Simulation summary

Task: estimate the r2SCAN+rVV10 result for Pr3Si2O7Cl3 (P21).
Answer: mean atomic volume 15.8 Å³/atom
Experiment gives it a volume of 15.72 Å³/atom (diffraction).

Q: What does r2SCAN give for In12 Ni1 O28 V3 (No. 44)?
A: The mass density is 6.49 g/cm3, the formation energy with respect to competing phases is 85 meV atom⁻¹ and the cohesive energy per atom is 4.75 eV per atom.

Task: estimate the HSE06 result for Ag4BeGe2S7 (Cc).
Answer: calculated energy gap 2.03 eV

Q: What does r2SCAN+rVV10 give for Bi1 Co1 Ti1 (No. 216)?
A: The incompressibility is 140 GPa.